Calculated properties

Cr3N2 (R-3c) by r2SCAN meta-GGA → volume 9.8 Å³ per atom
Ga2AlAsTe3 (P222_1) by r2SCAN meta-GGA → volume 29.0 Å³ per atom
Sc2TlP (R-3m) by HSE06 hybrid DFT → volume 22.0 Å³ per atom
PdSiSe3 (C2/m) by r2SCAN+rVV10 → volume 23.9 Å³ per atom
Mg3Rh3In (R-3m) by r2SCAN meta-GGA → volume 17.1 Å³ per atom
AlVO3 (R-3) by r2SCAN+U+rVV10 → volume 9.3 Å³ per atom
SrLuCuS3 (Cmcm) by HSE06 hybrid DFT → volume 21.2 Å³ per atom [lab value: volume 21.15 Å³/atom (298 K, diffraction)]
Ca5Au2Sb (I4/mcm) by r2SCAN+rVV10 → volume 28.4 Å³ per atom